Computed values

cubic perovskite lanthanum manganite
functional: r²SCAN
volume: 11.8 Å³/atom
measured: LaMnO3 (Pnma): volume 12.12 Å³/atom (diffraction)